Crystal  Symmetry  System  Functional  Remark  Highest-frequency Γ mode without LO–TO splitting [cm⁻¹]  lab value
Hf2SSe5Sn  Cm, monoclinic  -  vdW-DF2  without LO-TO splitting  290  -
GaPt4Sn  P4/mmm, tetragonal  -  HSE06  without LO-TO splitting  238  -
Au2MoNb2  I4/mmm, tetragonal  -  GGA-PBEsol  without LO-TO splitting  252  -
Al4GaInN3P3  Cm, monoclinic  uniaxial strain ∥ [100]: -1.5%  r²SCAN  without LO-TO splitting  708  -
I5In4Rb  I4/m, tetragonal  -  r²SCAN  without LO-TO splitting  105  -
In3AlTe6  Cm  -  rVV10  without LO-TO splitting  348  -
FeGaMnPd  F-43m, cubic  -  HSE06  doubtful; without LO-TO splitting  243  -
β-MoSi2  -  -  r²SCAN  without LO-TO splitting  419  MoSi2 (I4/mmm): highest zone-centre phonon 440 cm⁻¹ (Raman scattering)